Simulation summary

Formula  Space group  System  Functional  Remark  Result  observed
V₉S₈  P1  -  r2SCAN+U and HSE06  signs depend on the cell's orientation  piezoelectric strain coefficient (d31) -5.8 pC/N; piezoelectric strain coefficient (d32) 0.3 pC/N; piezoelectric strain coefficient (d33) -0.5 pC/N; piezoelectric strain coefficient (d34) -25.5 pC/N; piezoelectric strain coefficient (d35) 20.7 pC/N; piezoelectric strain coefficient (d36) 7.7 pC/N  -
BaGeN₂  Cmce  at 300 K  r²SCAN  -  lattice thermal conductivity within one 100 nm grain (a) 3.4 W/(m K); lattice thermal conductivity within one 100 nm grain (b) 1.4 W/(m K); lattice thermal conductivity within one 100 nm grain (c) 3.2 W/(m K)  -
Al₄GeO₈  C2/m  at 300 K  r²SCAN  -  lattice thermal conductivity 27 W/(m K); isotopically pure lattice thermal conductivity 27 W/(m K); lattice thermal conductivity in 100 nm grains 16 W/(m K); lattice thermal diffusivity 10 mm²/s; isochoric heat capacity 2.70 MJ/(m³ K); heat capacity weighted anharmonic linewidth percent of frequency 0.83  -
SnIn₂Ni₃  P6/mmm  -  r²SCAN  -  resistivity at 300 K (a) 19 μΩ cm; resistivity at 300 K (c) 4.6 μΩ cm  -
calcium metaborate(II)  -  -  r²SCAN  -  highest phonon frequency 1454 cm-1; mean phonon frequency 604 cm-1; Debye temperature of the mean phonon frequency 1159 K; widest phonon gap 144 cm-1; zero point energy 112.3 meV/atom; isochoric specific heat at 298 K 0.780 J/(g K)  -
Cr₅RbS₈  C2/m  -  r²SCAN  -  rms displacement at 298 K (Rb, a) 0.214 Å; rms displacement at 298 K (Rb, b) 0.121 Å; rms displacement at 298 K (Rb, c) 0.167 Å; rms displacement at 298 K (Cr, a) 0.076 Å; rms displacement at 298 K (Cr, b) 0.071 Å; rms displacement at 298 K (Cr, c) 0.079 Å  -
Ba₂NiB₂O₆  C2/m  at 300 K  r2SCAN+U  -  lattice thermal conductivity (a) 3.3 W/(m K); lattice thermal conductivity (b) 3.2 W/(m K); lattice thermal conductivity (c) 2.2 W/(m K)  -
Bi₆Sr₄O₁₉  I23  -  r²SCAN  -  elastic constant (C11) 134 GPa; elastic constant (C12) 14.0 GPa; elastic constant (C44) 19.0 GPa  -
NaHSO4·H2O  Cc  -  r²SCAN  -  electronic permittivity 2.14; ionic permittivity 2.64; refractive index 1.46; birefringence 0.048; reflectance below the gap 0.035; electronic polarisability 7.00 Å³ per formula unit  refractive index = 1.46 (at 589 nm, middle principal value)
Ag₂Ba₂TeSeF₂  P4mm  -  r²SCAN  signs depend on the cell's orientation  second-harmonic coefficient (d31) 3.03 pm/V; second-harmonic coefficient (d33) 1.12 pm/V  -
RuP₃  P1̄  -  HSE06 + SOC  -  undoped carriers of each sign (900 K) 2.9e+15 per cm³  -
AlFeCuO₄  P4₁22  -  r2SCAN+U  -  rms displacement along one axis at 298 K (Cu) 0.101 Å; rms displacement along one axis at 298 K (Fe) 0.069 Å; rms displacement along one axis at 298 K (Al) 0.064 Å; rms displacement along one axis at 298 K (O) 0.069 Å  -
pyrite-type platinum dibismuthide  -  -  r²SCAN  -  resistivity at 300 K 23.0 μΩ cm  resistivity = 40 μΩ cm (single crystal, 300 K, dc transport in the)
Sr2SeO5  I4mm  -  r²SCAN  -  static permittivity 14.3  -
NiTbC₂  Amm2  -  r²SCAN  -  resistivity rise at 300 K 0.40 % per K; resistivity at 77 K 9.0 μΩ cm; resistivity of 8nm wire along best of three axes at 300 K 47 μΩ cm; current weighted mean free path at 300 K 4.2 nm; Drude lifetime at 300 K 7.2 fs; electronic thermal conductivity by Wiedemann Franz at 300 K 11 W/(m K)  -
Ag₂VO₆As  P1̄  -  r²SCAN  -  highest phonon frequency 970 cm-1; highest longitudinal phonon frequency at gamma 967 cm-1; mean phonon frequency 350 cm-1; Debye temperature of the mean phonon frequency 672 K; widest phonon gap 167 cm-1; zero point energy 65.1 meV/atom  -
CuLaSe₂  P2₁/c  -  r²SCAN  -  volume 23.4 Å³ per atom  volume = 23.06 Å³/atom (diffraction)
calcium hydride bromide  P4/nmm  conduction electrons  HSE06 + SOC  -  Seebeck coefficient at 300 K (doping 1e+18 per cm³) -524 μV/K; Seebeck coefficient at 300 K (doping 1e+19 per cm³) -329 μV/K; Seebeck coefficient at 300 K (doping 1e+20 per cm³) -154 μV/K; Seebeck coefficient at 300 K (doping 1e+21 per cm³) -41 μV/K  -
ZrPdSn  F-43m  electrons  HSE06 + SOC  -  Seebeck coefficient at 900 K (doping 1e+18 per cm³) -174 μV/K; Seebeck coefficient at 900 K (doping 1e+19 per cm³) -378 μV/K; Seebeck coefficient at 900 K (doping 1e+20 per cm³) -276 μV/K; Seebeck coefficient at 900 K (doping 1e+21 per cm³) -109 μV/K  -
BeZn₃S₄  R3m  -  r²SCAN  -  highest phonon frequency 621 cm-1; highest longitudinal phonon frequency at gamma 621 cm-1; mean phonon frequency 252 cm-1; Debye temperature of the mean phonon frequency 483 K; widest phonon gap 59 cm-1; zero point energy 46.8 meV/atom  -
ordered Mg₀.₂₅Hg₀.₇₅Te  P4̄3m  Mg 2p core electrons, reference: magnesium, in space group 194  r²SCAN  -  binding energy from the valence band top 49.91 eV; binding energy shift 0.41 eV; initial state part of the shift -0.34 eV; screening part of the shift 0.75 eV  -
Ga₂In₆PdO₈  Fm3̄m  -  r²SCAN  -  highest polar longitudinal frequency 571 cm-1  -
Mg3CdO4  Pmn21  -  r²SCAN  -  highest phonon frequency 679 cm-1; highest longitudinal phonon frequency at gamma 679 cm-1; mean phonon frequency 368 cm-1; Debye temperature of the mean phonon frequency 705 K; widest phonon gap 21 cm-1; zero point energy 68.4 meV/atom  -
LaPO4  P6222  at 300 K  r²SCAN  -  median free path (heat carriers) 29 nm; median speed (heat carriers) 2.8 km/s; median lifetime (heat carriers) 8.9 ps  -